DFT results

Calculations on Na3As-type lithium phosphide with DFT-r2SCAN yield a volume of 14.6 Å³/atom. As measured, it has a volume of 14.63 Å³/atom (167 K, diffraction). With DFT-r2SCAN, we obtain for LuCuZnAl (space group F$\bar{4}$3m) a volume of 16.3 Å³/atom. Calculations on As$_{4}$Se$_{5}$I$_{2}$ (space group R$\bar{3}$m) with r2SCAN+rVV10 yield a volume of 26.1 Å³/atom. With DFT-PBEsol, we obtain for YTiGe (space group P4/nmm) a volume of 20.4 Å³/atom. Measurements on YTiGe (P4/nmm) find a volume of 20.85 Å³/atom (diffraction). Calculations on Si(OH)2F2 (space group P21/c) with r2SCAN+rVV10 yield a volume of 7.9 Å³/atom. Calculations on La$_{2}$ZnGeN$_{4}$ (space group P2$_{1}$/m) with DFT-r2SCAN yield a volume of 14.0 Å³/atom. Calculations on V3IrB4 (space group Pmmm) with DFT-r2SCAN yield a volume of 9.2 Å³/atom. With DFT-r2SCAN, we obtain for SrLaCu$_{2}$O$_{6}$ (space group Fm$\bar{3}$m) a volume of 11.2 Å³/atom. Calculations on Ca$_{3}$In (space group Pm$\bar{3}$m) with DFT-PBEsol yield a volume of 31.8 Å³/atom. With DFT-r2SCAN, we obtain for Hg$_{2}$GeSe$_{4}$ (space group I$\bar{4}$) a volume of 27.2 Å³/atom. Experiment gives it a volume of 25.93 Å³/atom (diffraction). With DFT-r2SCAN, we obtain for Ca$_{2}$AgTcO$_{6}$ (space group P2$_{1}$/c) a volume of 12.5 Å³/atom. With r2SCAN+rVV10, we obtain for GaS (gallium(II) sulfide) (space group C2/m) a volume of 22.6 Å³/atom. Measurements on GaS (P63/mmc) find a volume of 21.57 Å³/atom (diffraction). With DFT-PBE, we obtain for YSiI (space group P$\bar{3}$m1) a volume of 30.3 Å³/atom. With DFT-r2SCAN, we obtain for Li6CuSi2 (space group R-3m) a volume of 16.0 Å³/atom. With DFT-r2SCAN, we obtain for CsLuO$_{2}$ (space group I$\bar{4}$2d) a volume of 22.6 Å³/atom. With DFT-r2SCAN, we obtain for TiFeSn (space group F$\bar{4}$3m) a volume of 18.8 Å³/atom. As measured, TiFeSn (F-43m) has a volume of 21.14 Å³/atom (diffraction).